{"compound": "cubic CdSe", "space_group": "F4̄3m, cubic", "system": "at 4 GPa", "measured": "CdSe (F-43m): Young's modulus 53 GPa (film, on GaSb (211)B substrate, nanoindentation); CdSe (P63mc) at ambient pressure: shear modulus 15.29 GPa (polycrystal, 295 K, from pulse-echo speeds of sound)", "method": "GGA-PBEsol", "G_VRH [GPa]": 12.50, "aggregate Young's modulus Y (VRH) [GPa]": 35.41, "elastic modulus C11 [GPa]": 78.85, "elastic modulus C12 [GPa]": 65.85, "elastic modulus C44 [GPa]": 19.34}
{"compound": "ZrVN2", "space_group": "R-3m", "method": "PET-OMAD-S (machine-learned potential)", "G_VRH [GPa]": 130.9, "aggregate Young's modulus Y (VRH) [GPa]": 338.2, "elastic modulus C11 [GPa]": 427.5, "elastic modulus C12 [GPa]": 176.6, "elastic modulus C13 [GPa]": 208.9, "elastic modulus C33 [GPa]": 391.0}
{"compound": "zinc-blende HgSe", "space_group": "F-43m", "measured": "shear modulus 14.8 GPa (isotropic average of measured elastic constants), C11 59.5 GPa (single crystal, 298 K), C12 43.1 GPa (single crystal, 298 K), C44 22 GPa (at 300 K, by pulse-echo sound-velocity measurements), Poisson's ratio 0.361 (isotropic average of measured elastic constants)", "method": "GGA-PBEsol", "G_VRH [GPa]": 14.46, "aggregate Young's modulus Y (VRH) [GPa]": 39.67, "elastic modulus C11 [GPa]": 61.53, "elastic modulus C12 [GPa]": 46.45, "elastic modulus C44 [GPa]": 22.33, "Poisson's ratio (Voigt–Reuss–Hill average)": 0.372}
{"compound": "rock-salt AgBr", "space_group": "Fm-3m", "measured": "shear modulus 8.8 GPa, Young's modulus 25.3 GPa, C11 56.3 GPa (cubic, single crystal, 298 K), C12 32.7 GPa (NaCl type, single crystal, 300 K), C44 7.24 GPa (NaCl type, single crystal, 300 K)", "method": "PET-OMAD-S (machine-learned potential)", "G_VRH [GPa]": 9.37, "aggregate Young's modulus Y (VRH) [GPa]": 26.48, "elastic modulus C11 [GPa]": 74.31, "elastic modulus C12 [GPa]": 38.92, "elastic modulus C44 [GPa]": 5.94, "largest normal-mode wavenumber at the simulation cell's Brillouin-zone center [cm⁻¹]": 134.5}
{"compound": "Au2Bi", "space_group": "Fd-3m", "system": "at 4 GPa", "method": "PET-OMAD-S (machine-learned potential)", "G_VRH [GPa]": 30.77, "aggregate Young's modulus Y (VRH) [GPa]": 86.09, "elastic modulus C11 [GPa]": 174.8, "elastic modulus C12 [GPa]": 125.6, "elastic modulus C44 [GPa]": 35.73, "Poisson's ratio (Voigt–Reuss–Hill average)": 0.399}
{"compound": "BeZn₃Se₄", "space_group": "P4̄3m, cubic", "method": "GGA-PBEsol", "G_VRH [GPa]": 33.12, "aggregate Young's modulus Y (VRH) [GPa]": 85.66, "largest normal-mode wavenumber at the simulation cell's Brillouin-zone center [cm⁻¹]": 464.1, "energy relative to the composition-weighted average of ZnSe and BeSe in their F4̄3m forms [meV/atom]": 15.48, "Poisson's ratio (Voigt–Reuss–Hill average)": 0.293, "speed of sound (longitudinal, polycrystalline) [km/s]": 4.671}
{"compound": "wurtzite MgSe", "space_group": "P6₃mc, hexagonal", "method": "GGA-PBEsol", "G_VRH [GPa]": 14.50, "aggregate Young's modulus Y (VRH) [GPa]": 39.53, "elastic modulus C11 [GPa]": 69.22, "elastic modulus C12 [GPa]": 41.26, "elastic modulus C13 [GPa]": 35.75}
{"compound": "CsCl-type CaPd", "space_group": "Pm3̄m, cubic", "method": "DFT-LDA", "G_VRH [GPa]": 20.69, "aggregate Young's modulus Y (VRH) [GPa]": 56.60, "elastic modulus C11 [GPa]": 85.26, "elastic modulus C12 [GPa]": 64.45, "elastic modulus C44 [GPa]": 32.69, "Poisson's ratio (Voigt–Reuss–Hill average)": 0.368}
{"compound": "Hg₂ZnS₃", "space_group": "P3m1, trigonal", "method": "SevenNet-0 (machine-learned potential)", "G_VRH [GPa]": 15.17, "aggregate Young's modulus Y (VRH) [GPa]": 41.44, "elastic modulus C11 [GPa]": 74.21, "elastic modulus C12 [GPa]": 40.75, "elastic modulus C13 [GPa]": 35.67, "elastic modulus C33 [GPa]": 91.66}
{"compound": "rock-salt KBr", "space_group": "Fm-3m", "system": "at 3 GPa", "measured": "KBr (Fm-3m) at ambient pressure: shear modulus 7.9 GPa, Young's modulus 27 GPa, C12 6.1 GPa (single crystal, Brillouin scattering), C44 5.11 GPa (3 K, ultrasonic pulse-echo overlap); KBr (rock-salt, Fm-3m) at ambient pressure: C11 34.6 GPa (single crystal, 293 K)", "method": "GGA-PBE", "G_VRH [GPa]": 9.81, "aggregate Young's modulus Y (VRH) [GPa]": 26.24, "elastic modulus C11 [GPa]": 63.65, "elastic modulus C12 [GPa]": 8.39, "elastic modulus C44 [GPa]": 4.05}
{"compound": "C40 VSi₂", "measured": "shear modulus 147.9 GPa (single crystal, Hill average of measured single-crystal elastic constants), Young's modulus 342.6 GPa (single crystal, Hill average of measured single-crystal elastic constants), C11 357.8 GPa (experimental value quoted from Chu et al. 1996), C12 50.6 GPa (experimental value quoted from Chu et al. 1996), C13 68.1 GPa (experimental value quoted from Chu et al. 1996), C33 422.3 GPa (experimental value quoted from Chu et al. 1996)", "method": "PET-OMAD-S (machine-learned potential)", "G_VRH [GPa]": 137.8, "aggregate Young's modulus Y (VRH) [GPa]": 328.0, "elastic modulus C11 [GPa]": 359.1, "elastic modulus C12 [GPa]": 57.66, "elastic modulus C13 [GPa]": 90.49, "elastic modulus C33 [GPa]": 396.5}
{"compound": "Ti₂CO", "space_group": "R3̄m, rhombohedral", "method": "MACE-MPA-0 (machine-learned potential)", "G_VRH [GPa]": 117.7, "aggregate Young's modulus Y (VRH) [GPa]": 298.1, "elastic modulus C11 [GPa]": 391.2, "elastic modulus C12 [GPa]": 128.8, "elastic modulus C13 [GPa]": 124.2, "elastic modulus C33 [GPa]": 377.8}
{"compound": "Cs₂GeCl₆", "space_group": "Fm3̄m, cubic", "method": "GGA-PBEsol", "G_VRH [GPa]": 6.26, "aggregate Young's modulus Y (VRH) [GPa]": 15.94, "elastic modulus C11 [GPa]": 18.02, "elastic modulus C12 [GPa]": 8.48, "elastic modulus C44 [GPa]": 7.52}
{"compound": "LiPd₂Sn", "space_group": "Fm3̄m, cubic", "method": "PET-OMAD-S (machine-learned potential)", "G_VRH [GPa]": 17.28, "aggregate Young's modulus Y (VRH) [GPa]": 49.38, "elastic modulus C11 [GPa]": 116.2, "elastic modulus C12 [GPa]": 115.9, "elastic modulus C44 [GPa]": 56.78, "Poisson's ratio (Voigt–Reuss–Hill average)": 0.429}
{"compound": "ordered CuI₀.₅Cl₀.₅", "space_group": "P4̄m2, tetragonal", "method": "PET-OMAD-S (machine-learned potential)", "G_VRH [GPa]": 13.62, "aggregate Young's modulus Y (VRH) [GPa]": 37.68, "largest normal-mode wavenumber at the simulation cell's Brillouin-zone center [cm⁻¹]": 213.5, "Poisson's ratio (Voigt–Reuss–Hill average)": 0.383, "speed of sound (longitudinal, polycrystalline) [km/s]": 3.650, "polycrystalline transverse sound velocity [km/s]": 1.589}
{"compound": "CuAu-type NbIr", "measured": "Young's modulus 268 GPa (L1_0)", "method": "MACE-MPA-0 (machine-learned potential)", "G_VRH [GPa]": 104.0, "aggregate Young's modulus Y (VRH) [GPa]": 273.9, "elastic modulus C11 [GPa]": 432.9, "elastic modulus C12 [GPa]": 142.9, "elastic modulus C13 [GPa]": 166.9, "elastic modulus C33 [GPa]": 423.8}
{"compound": "Hf₂Li", "space_group": "I4/mmm, tetragonal", "method": "PET-OMat-S (machine-learned potential)", "G_VRH [GPa]": 28.73, "aggregate Young's modulus Y (VRH) [GPa]": 70.22, "elastic modulus C11 [GPa]": 132.9, "elastic modulus C12 [GPa]": 35.61, "elastic modulus C13 [GPa]": 33.46, "elastic modulus C33 [GPa]": 29.13}
{"compound": "TiSnC₂", "space_group": "P4̄m2, tetragonal", "method": "PET-MAD-S 1.6 (machine-learned potential)", "G_VRH [GPa]": 59.81, "aggregate Young's modulus Y (VRH) [GPa]": 158.0, "elastic modulus C11 [GPa]": 263.7, "elastic modulus C12 [GPa]": 64.56, "elastic modulus C13 [GPa]": 120.2, "elastic modulus C33 [GPa]": 188.9}
{"compound": "ordered Zn₀.₅Hg₀.₅Te", "space_group": "P4̄m2, tetragonal", "method": "PET-OMAD-S (machine-learned potential)", "G_VRH [GPa]": 16.52, "aggregate Young's modulus Y (VRH) [GPa]": 44.12, "largest normal-mode wavenumber at the simulation cell's Brillouin-zone center [cm⁻¹]": 172.6, "energy relative to the composition-weighted average of ZnTe and HgTe in their F4̄3m forms [meV/atom]": 10.93, "Poisson's ratio (Voigt–Reuss–Hill average)": 0.335, "speed of sound (longitudinal, polycrystalline) [km/s]": 3.099}
{"compound": "MoSiAs", "space_group": "P4/nmm", "method": "PET-OMAD-S (machine-learned potential)", "G_VRH [GPa]": 67.22, "aggregate Young's modulus Y (VRH) [GPa]": 177.1, "elastic modulus C11 [GPa]": 198.5, "elastic modulus C12 [GPa]": 150.8, "elastic modulus C13 [GPa]": 120.0, "elastic modulus C33 [GPa]": 278.2}
{"compound": "SnN3", "space_group": "R-3m", "method": "r²SCAN", "G_VRH [GPa]": 55.16, "aggregate Young's modulus Y (VRH) [GPa]": 142.4, "elastic modulus C11 [GPa]": 197.8, "elastic modulus C12 [GPa]": 105.8, "elastic modulus C13 [GPa]": 50.44, "elastic modulus C33 [GPa]": 215.0}
{"compound": "antifluorite Mg₂Sn", "space_group": "Fm3̄m, cubic", "system": "at 1 GPa", "measured": "Mg2Sn (Fm-3m) at ambient pressure: shear modulus 34.2 GPa (Voigt average from measured stiffnesses), C11 82.4 GPa (300 K), C12 20.8 GPa (300 K), C44 36.6 GPa (300 K)", "method": "PET-OMAD-S (machine-learned potential)", "G_VRH [GPa]": 22.52, "aggregate Young's modulus Y (VRH) [GPa]": 58.13, "elastic modulus C11 [GPa]": 71.81, "elastic modulus C12 [GPa]": 33.52, "elastic modulus C44 [GPa]": 25.10, "Poisson's ratio (Voigt–Reuss–Hill average)": 0.291}
{"compound": "LiCu₂Zn", "space_group": "Fm3̄m, cubic", "method": "PET-OMAD-S (machine-learned potential)", "G_VRH [GPa]": 22.86, "aggregate Young's modulus Y (VRH) [GPa]": 63.35, "elastic modulus C11 [GPa]": 94.03, "elastic modulus C12 [GPa]": 91.56, "elastic modulus C44 [GPa]": 70.35, "Poisson's ratio (Voigt–Reuss–Hill average)": 0.386}
{"compound": "frankdicksonite (BaF₂)", "measured": "shear modulus 25.49 GPa (fluorite, single crystal, 298 K, Hill average of single-crystal constants, ultrasonic pulse), Young's modulus 65.6 GPa (295 K, Hill average of single-crystal elastic constants), C11 90.7 GPa (293 K), C12 40 GPa, C44 24.95 GPa (fluorite, single crystal, 295 K, adiabatic), Poisson's ratio 0.309 (298 K, adiabatic, Hill average of single-crystal elastic constants, ultrasonic)", "method": "PET-OMAD-S (machine-learned potential)", "G_VRH [GPa]": 22.16, "aggregate Young's modulus Y (VRH) [GPa]": 59.55, "elastic modulus C11 [GPa]": 91.56, "elastic modulus C12 [GPa]": 49.37, "elastic modulus C44 [GPa]": 22.90, "Poisson's ratio (Voigt–Reuss–Hill average)": 0.344}
{"compound": "ordered Ba₀.₂₅Sr₀.₇₅", "space_group": "Fm3̄m, cubic", "method": "PET-OMAD-S (machine-learned potential)", "G_VRH [GPa]": 6.31, "aggregate Young's modulus Y (VRH) [GPa]": 15.74, "largest normal-mode wavenumber at the simulation cell's Brillouin-zone center [cm⁻¹]": 98.17, "mixing enthalpy (reference states: Ba and Sr, both in space group Im3̄m) [meV/atom]": 0.795, "Poisson's ratio (Voigt–Reuss–Hill average)": 0.247}
{"compound": "PbFCl-type CaFCl", "method": "PET-OMAD-S (machine-learned potential)", "G_VRH [GPa]": 29.81, "aggregate Young's modulus Y (VRH) [GPa]": 76.37, "elastic modulus C11 [GPa]": 107.9, "elastic modulus C12 [GPa]": 34.28, "elastic modulus C13 [GPa]": 45.47, "elastic modulus C33 [GPa]": 66.38}
{"compound": "CaMg₂Bi₂", "space_group": "P3̄m1, trigonal", "system": "at 2 GPa", "method": "PET-OMAD-S (machine-learned potential)", "G_VRH [GPa]": 26.88, "aggregate Young's modulus Y (VRH) [GPa]": 67.45, "elastic modulus C11 [GPa]": 83.61, "elastic modulus C12 [GPa]": 32.46, "elastic modulus C13 [GPa]": 27.61, "elastic modulus C33 [GPa]": 72.04}
{"compound": "ordered GaP₀.₅As₀.₅", "space_group": "R3̄m, rhombohedral", "method": "PET-OMat-S (machine-learned potential)", "G_VRH [GPa]": 30.15, "aggregate Young's modulus Y (VRH) [GPa]": 80.07, "elastic modulus C11 [GPa]": 125.4, "elastic modulus C12 [GPa]": 52.71, "elastic modulus C13 [GPa]": 59.11, "elastic modulus C33 [GPa]": 105.9}
{"compound": "YGaN₂", "space_group": "P4̄m2, tetragonal", "method": "PET-MAD-S 1.6 (machine-learned potential)", "G_VRH [GPa]": 42.75, "aggregate Young's modulus Y (VRH) [GPa]": 116.4, "elastic modulus C11 [GPa]": 236.6, "elastic modulus C12 [GPa]": 69.30, "elastic modulus C13 [GPa]": 123.4, "elastic modulus C33 [GPa]": 158.0}
{"compound": "AlSb", "system": "at 2 GPa", "measured": "AlSb (F-43m) at ambient pressure: shear modulus 32.5 GPa (isotropic average), C11 89.4 GPa (300 K), C44 41 GPa; AlSb (sphalerite, F-43m) at ambient pressure: C12 44.29 GPa (300 K, ultrasonic wave propagation); AlSb (zincblende, F-43m) at ambient pressure: Young's modulus 79.4 GPa (isotropic polycrystal average)", "method": "GGA-PBEsol", "G_VRH [GPa]": 29.31, "aggregate Young's modulus Y (VRH) [GPa]": 76.02, "elastic modulus C11 [GPa]": 88.89, "elastic modulus C12 [GPa]": 49.03, "elastic modulus C44 [GPa]": 37.97}
{"compound": "zinc-blende InSb", "space_group": "F-43m", "measured": "shear modulus 22.1 GPa (isotropic average of measured elastic constants), Young's modulus 61.9 GPa (zincblende, isotropic polycrystal average), C11 67.2 GPa (zincblende, 298 K), C12 36.5 GPa (single crystal, 298 K, adiabatic), C44 30.2 GPa (ZnS type, single crystal, adiabatic), Poisson's ratio 0.27 (sphalerite)", "method": "PET-OMAD-S (machine-learned potential)", "G_VRH [GPa]": 23.38, "aggregate Young's modulus Y (VRH) [GPa]": 60.45, "elastic modulus C11 [GPa]": 69.50, "elastic modulus C12 [GPa]": 38.23, "elastic modulus C44 [GPa]": 30.61, "Poisson's ratio (Voigt–Reuss–Hill average)": 0.293}
{"compound": "CaGaGeH", "space_group": "P3m1", "method": "GGA-PBEsol", "G_VRH [GPa]": 43.00, "aggregate Young's modulus Y (VRH) [GPa]": 102.7, "elastic modulus C11 [GPa]": 150.2, "elastic modulus C12 [GPa]": 41.49, "elastic modulus C13 [GPa]": 22.41, "elastic modulus C33 [GPa]": 70.49}